DFT results

With TM, we obtain for a neutral Pt-on-Ge antisite (site 1 of 3) in Sr2PtZn3Ge4 (P-4m2) (30-atom cell, from the pure elements) (remark: doubtful: it includes the strain energy of another functional's geometry) a defect formation enthalpy ΔHf of -0.36 eV.
When GaTe (C2/m) is measured, the volume is 29.94 Å³/atom (diffraction). With r²SCAN+D3(BJ), we obtain for monoclinic GaTe (C2/m) an average volume per atom of 30.4 Å³ per atom.
With TASK, we obtain for SrCaGe(100) surface (P4/nmm, no. 129) (7.3 Å thick film) an electron affinity of 1.84 eV.
With SCAN, we obtain for K2MgGeSe4(100) surface (I-42m, no. 121) (11.9 Å thick film) an electron affinity of 3.53 eV.
Calculations on Ta2RuCo5 (Cmmm, no. 65) with DFT (PBEsol) yield a DOS within ~0.4 eV of EF of 1.097 states/eV per atom.
Calculations on Rh substituting for Ti (3-fold site) in TiO (P-62m) (1 in 18) with hybrid DFT (HSE06) yield an energy of substitution of 3.97 eV.
With hybrid DFT (HSE06), we obtain for the (110) surface of La2Si2O7 (C2/m) (11.4 Å film) an average nearest-neighbour interatomic distance of 1.760 Å, a slab thickness between the outermost nuclei of 9.681 Å and a minimum interatomic distance of 1.615 Å.
Calculations on V_Pt⁰ (site 1 of 5) in Pt5Ni3Si8 (Pm, no. 6) (32-atom simulation cell, with respect to the elemental phases) with DFT (r2SCAN) yield a defect formation enthalpy ΔHf of 2.02 eV.